First-principles data

We ran PBE+D3(BJ) on Bi1 Sb1 Se1 Te2 (#160) and found that its lattice constant a is 4.255 Å and its lattice constant c is 29.28 Å. We ran PBE+D3(BJ) on substitutional niobium on the tungsten site in 2H-WSe2 (1 out of 8) and found that its substitution energy is -0.83 eV. When the (10-10) Al1 K1 Mo2 O8 surface (#164) (9.7 Å thin film) is calculated with MS2, the electron affinity is 5.93 eV. When the (110) Cu1 Ni1 surface (#12) (4.7 Å thin film) is calculated with PBEsol, the surface energy is 2.50 J/m². We ran LDA on the (010) Cd1 S1 Se2 Zn2 surface (#8) (6.1 Å thin film) and found that its electron affinity is 4.31 eV. We ran r²SCAN on the (100) surface of SrRu2As2 (I4/mmm) (8.3 Å film) and found that its work function is 4.07 eV. When O4 Si1 Sn1 (#20) is calculated with HSE06@PBE, the theoretical widest gap near the Fermi level is 4.917 eV and the theoretical gap between filled and empty levels is 4.917 eV. We ran rigid-ion Morse (force field) on Ba1 Ca1 Cu4 O4 (#119) (remark: doubtful: it relaxed to a cell whose proportions differ from the given one's by over 8%) and found that its highest zone-centre vibration of the computed cell is 681.1 cm⁻¹. When Si9 Sn5 (#8) is calculated with PBE, the lattice constant a is 7.223 Å, the lattice constant b is 4.170 Å and the lattice constant c is 23.98 Å. When the neutral zinc vacancy (site 6 of 6) in S5 Se1 Zn6 (#156) (36-atom supercell) is calculated with PBEsol, the mean outward shift of the defect site's first shell of neighbours is -0.065 Å and the largest shift of a host atom is 0.111 Å. We ran PBEsol on the (001) surface of rock-salt ScSe (Fm-3m) (16.2 Å film) and found that its density of states within about 0.2 eV of the Fermi level is 0.645 states/eV per atom. We ran r²SCAN on substitutional chlorine on the selenium site (next to 1 Pt and 2 Zr) in a sheet of Pt1 S2 Se2 Zr1 (doped with 12.5% chlorine) (remark: doubtful) and found that its work function is 6.19 eV. When Al1 As6 Ga2 In3 (#1) is calculated with PBEsol+D3(BJ) (remark: doubtful: the gap is so narrow that the bands may be inverted), the hole mass (harmonic mean over directions) is 0.058 m_e. When Ga3 In2 N5 (#8) is calculated with HSE06, the theoretical widest gap near the Fermi level is 1.288 eV and the theoretical gap between filled and empty levels is 1.288 eV. Measurements on Ga3 In2 N5 (alloy, P63mc) find a band gap of 2.05 eV (film, optical transmission). When a neutral Li interstitial in MgO2 (Pa-3) (24-atom cell) is calculated with LDA, the net spin moment of the cell is 1 μB and the largest spin moment on one atom is 0.119 μB. When Cd2 Ge1 O8 Sn1 Zn2 (#25) is calculated with PBE, the volume is 12.7 Å³ per atom. We ran PW91 on the (11-20) surface of BeZnO2 (P3m1) (4.5 Å film) (remark: doubtful: it includes the strain energy of another functional's geometry) and found that its surface energy is 1.04 J/m². We ran r²SCAN on the (001) Co2 Ge1 Si1 surface (#4) (17.9 Å thin film) and found that its mean distance to the nearest neighbour is 2.297 Å, its distance between the film's outermost nuclei is 17.28 Å and its shortest distance between two atoms is 2.204 Å. We ran r²SCAN on the (10-10) 6H-ZnS surface (11.1 Å thin film) and found that its surface energy is 0.90 J/m². When O substituting for N (site 3 of 4) in Ge3N4 (P31c) (1 in 16) is calculated with AM05 (remark: doubtful), the net spin moment of the cell is 0.002 μB and the largest spin moment on one atom is 0.000 μB. When P substituting for O (next to 1 Al and 2 Ga) in GaAlO3 (Cm) (8.33% P) is calculated with HSE06@PBE (remark: doubtful), the theoretical widest gap near the Fermi level is 1.667 eV. As measured, GaAlO3 (alloy, R-3c) has a band gap of 6.45 eV (film, XPS energy-loss onset). We ran HSE06@PBE on the neutral oxygen vacancy (site 3 of 6) in Hf3 O8 Zr1 (#25) (24-atom supercell) and found that its theoretical widest gap near the Fermi level is 3.410 eV and its theoretical gap between filled and empty levels is 2.017 eV. We ran r²SCAN on the (001) surface of diamond-cubic Ge (Fd-3m) (7.1 Å film, hydrogen-capped) and found that its theoretical smallest direct gap is 1.900 eV. When the (001) Cd surface (#139) (4.3 Å thin film) is calculated with LDA, the work function is 4.16 eV. In the lab, Cd (P63/mmc) shows a work function of 4.1 eV (value at 0 K). We ran HSE06@PBE on the (010) Ge1 O4 Sn1 surface (#65) (13.1 Å thin film) and found that its theoretical band gap is 2.51 eV. When TaV2MoO6 (R3) is calculated with r²SCAN, the net moment is 0.30 μB per atom. We ran r²SCAN on the (001) Ni1 Pd3 surface (#15) (4.4 Å thin film) (remark: doubtful: it includes the strain energy of another functional's geometry) and found that its surface energy is 1.51 J/m². We ran PBEsol on the (001) orthorhombic CaCl2 surface (#58) (6.2 Å thin film) and found that its ionization potential is 6.52 eV. When a neutral Al vacancy (site 2 of 2) in Ga2AlSb3 (Pm) (24-atom cell) is calculated with r²SCAN, the theoretical widest gap near the Fermi level is 0.432 eV and the theoretical gap between filled and empty levels is 0.000 eV. When substitutional gallium on the silicon site in O2 Si1 (#182) (1 out of 12) is calculated with PBE, the lattice constant a is 5.153 Å, the lattice constant c is 8.699 Å, the mean distance from the doped site to its 4 nearest neighbours is 1.827 Å and the change in volume per atom is 2.503 %. We ran AM05 on Au4 K2 Li1 Na1 S4 (#44) (remark: doubtful: it includes the strain energy of another functional's geometry) and found that its energy of formation is -0.60 eV per atom. When HfZr3O8 (I-42m) is calculated with r²SCAN, the volume is 11.2 Å³ per atom.